DFT results

Task: estimate the GGA-PBE result for the (010) facet of PdWSi (Pnma, No. 62) (5.5 Å film).
Answer: surface energy γ 2.00 J m-2

Task: estimate the GGA-PBE result for a neutral O vacancy (next to 1 Nb and 1 Sn) in Ba2NbSnO6 (P4/mmm) (30-atom cell, from the pure elements).
Answer: defect formation enthalpy ΔH_f 4.40 eV

Q: What does HSE06@PBE give for a N-on-O substitution (site 1 of 6) in Sr3Ba3P4O16 (C2/m, No. 12) (1 in 16)?
A: The calculated widest band gap in the vicinity of the Fermi level is 3.946 eV, the calculated energy separation between the highest filled and lowest empty states is 2.256 eV, the net spin magnetization integrated over the cell is 1 μB and the highest spin magnetic moment among all atomic sites is 0.263 μB.

Q: What does GGA-PBE give for Cs2CdHgCl6 (Fm-3m)?
A: The enthalpy of formation is -1.34 eV atom⁻¹.

Q: What does GGA-PBE give for Ca substituting for Li in LiC (Immm) (1 in 16) (remark: doubtful: it includes the strain energy of another functional's geometry)?
A: The energy of substitution is 0.99 eV.

Q: What does rev-vdW-DF2 give for the (001) facet of NiCo (Fd-3m, No. 227) (5.2 Å film) (remark: doubtful: it includes the strain energy of another functional's geometry)?
A: The surface energy γ is 2.77 J m-2.

Task: estimate the GGA-PBE result for the (110) facet of TiHf3CN3 (P4mm, No. 99) (11.3 Å film).
Answer: average nearest-neighbor distance 2.170 Å, film thickness (nucleus to nucleus) 9.246 Å and minimum nearest-neighbour distance 2.094 Å

Q: What does rigid-ion Morse (force field) give for SnZnMgSiO6 (R3, No. 146)?
A: The C44 is 41.79 GPa, the highest zone-center phonon frequency of the computed cell is 834.2 cm^-1, the E_mix (ref. MgZnSn2O6 and MgZnSi2O6, both R3) is 29.97 meV atom⁻¹, the Poisson's ratio (Hill) is 0.308, the polycrystalline longitudinal sound velocity is 6.734 km s⁻¹ and the polycrystalline shear wave velocity is 3.549 km s⁻¹.

Task: estimate the r²SCAN result for a neutral vacancy on the P sublattice in NbP (niobium monophosphide) (I41md, No. 109) (under +1% of biaxial strain in the (001) plane, 36-atom cell, P-rich) (remark: doubtful).
Answer: defect formation enthalpy ΔH_f 4.26 eV

Task: estimate the DFT-LDA result for a Sb-on-Te substitution (next to 3 Cd and 1 Mg) in CdMgTe2 (P3m1, No. 156) (1 in 18) (remark: doubtful).
Answer: net spin magnetization integrated over the cell 0.441 μB and highest spin magnetic moment among all atomic sites 0.072 μB

Task: estimate the AM05 result for V substituting for Cd in CdHgSTe (P3m1) (under +0.8% of biaxial strain in the (0001) plane (on the ordered crystal's own axes), 11.1% V) (remark: doubtful: the moment doesn't fit the electron count, so bands are partly filled on this k-mesh).
Answer: net spin magnetization integrated over the cell 2.251 μB and highest spin magnetic moment among all atomic sites 1.933 μB

Task: estimate the PBE+D3(BJ) result for a sheet of VPt3Se8 (P-3m1) (1 layer).
Answer: cleavage energy 0.71 J m-2

Task: estimate the r²SCAN result for the (110) facet of CeS (cerium monosulfide) (Fm-3m, No. 225) (10.1 Å film).
Answer: work function 2.34 eV
In experiments on CeS (phase not stated), the work function is 3.95 eV (1700 K, thermionic emission).

Task: estimate the MACE-MPA-0+D3(BJ) (machine-learned potential) result for the (001) surface of SrSi2 (P4132) (4.9 Å film).
Answer: surface energy γ 1.00 J m-2

Task: estimate the PW91 result for Au (gold) (Fm-3m, No. 225).
Answer: average volume per atom 18.3 Å³/atom
Experiment gives Au (Fm-3m) a volume of 16.88 Å³/atom (293 K, diffraction).

Task: estimate the GGA-PBE result for MgSiN2 (magnesium silicon nitride) (P3m1, No. 156).
Answer: C44 58.85 GPa